Calculated properties

- In2Al2PAs3 (P3m1): LDA computed smallest direct gap 0.549 eV
- MgBa2F6 (I4/mmm), +1.5% (001) biaxial strain: HLE17 computed smallest direct gap 8.588 eV
- Sr3GeO5 (P-43m), at 5 GPa: HSE06 computed smallest direct gap 3.985 eV
- PbGe4SiN8 (R3m): SCAN+rVV10 computed smallest direct gap 1.093 eV
- Zn4Mg4S5Se3 (R3m): r²SCAN computed smallest direct gap 2.375 eV
- TaAlO4 (Cmmm), in the unit cell of GaTaO4: PBEsol0 computed smallest direct gap 4.146 eV
- Sn2O3 (P2_1/c): HSE06 computed smallest direct gap 2.303 eV
- Zr2SnS6 (P-3m1): GGA-PBEsol computed smallest direct gap 1.492 eV
- AcCsF4 (P4/mmm), +3% uniaxial deformation along [001], cell otherwise fixed: HSE06 computed smallest direct gap 8.039 eV
- Lu2SSe2 (Immm): HSE12 computed smallest direct gap 2.590 eV
- Ga3BP4 (R3m), uniaxial [0001] strain of +2%: BEEF-vdW computed smallest direct gap 0.771 eV
- beta-cristobalite SiO2 (I-42d), shear strain of +3.6% between the [110] and [001] directions: HSE06 computed smallest direct gap 7.669 eV; vs experiment: unstrained SiO2 (P42/mnm): optical gap 8.75 eV (single crystal, 290 K, optical absorption threshold)